DFT results

compound, symmetry, case, functional, remark, result, lab value
Na2NiF4, P21/c, element: Na, r2SCAN+U, -, "mean binding energy of the Na 5.96 eV per atom; mean voltage for removing all the Na 5.96 V; swelling with the Na, against the emptied crystal 52.7 %; energy above rivals with all the Na removed 96 meV per atom; specific energy as a cathode for Na 1770 Wh/kg", -
EuH2B2O5, Cm, -, DFT (r2SCAN), the magnetic order is undecided, largest atomic moment 6.77 μB; magnetisation 0.82 T; lead of parallel spins over the best other order 0.0 meV per magnetic atom, -
Al2HgTe4, I-4, -, DFT (r2SCAN), -, volume 32.9 Å³/atom, -
ZnMgBaAs2, I-4m2, -, DFT (r2SCAN), -, density 5.15 g/cm³; energy above competing phases 16 meV/atom; cohesive energy 3.17 eV/atom, -
Ga2HfS4, P-3m1, -, r2SCAN+rVV10, -, energy of formation -1.22 eV/atom, -
ZrMnN, P4/nmm, -, r2SCAN+rVV10, -, net moment 0.00 μB/atom, -
orthorhombic silicon(IV) sulfide, Ibam, -, DFT (r2SCAN), -, energy of formation -0.76 eV/atom, "formation enthalpy -250 kJ/mol (298 K, thermochemical tables)"
HgPdGd, P-62m, -, DFT (r2SCAN), -, density 11.77 g/cm³; energy above competing phases -40 meV/atom; cohesive energy 3.59 eV/atom; states at Fermi level 0.63 per eV per atom, -
caesium antimony chloride, R3m, -, r2SCAN+rVV10, -, theoretical gap's slope with the logarithm of the volume 2.37 eV; gap's slope with pressure -141.5 meV per GPa; theoretical least direct gap's slope with the logarithm of the volume 1.38 eV, -
IrLi2P, P63/mmc, -, DFT (r2SCAN), -, density 6.98 g/cm³; cohesive energy 4.01 eV/atom; states at Fermi level 0.36 per eV per atom, -
Sn2CuTm5, I4/mcm, -, "the learned potential PET-OMat, at its own relaxed structure and not DFT's", -, "volume in a learned potential, at its own relaxed structure 25.83 Å³ per atom; formation energy in a learned potential, at its own relaxed structures -0.490 eV per atom; energy above rivals in a learned potential, at its own relaxed structures 55 meV per atom", -
K2NiBr3Cl, Immm, element: Ni, PBEsol+U+V, -, mean U by linear response 6.60 eV; mean V to the ligands by linear response 0.28 eV; d share of the valence-band top by PBEsol+U+V 1 %, -
Co4Rb2O7, C2, -, r2SCAN+U, -, volume 15.6 Å³/atom, -
Mo3B, P422, -, DFT (r2SCAN), -, theoretical band gap 0.00 eV, -
cubic perovskite lanthanum scandium oxide, Pm-3m, -, DFT (r2SCAN), -, energy of formation -3.65 eV/atom, -
NiRhAs, P4/nmm, -, DFT (PBE), -, shear modulus 63 GPa; Young's modulus 171 GPa, -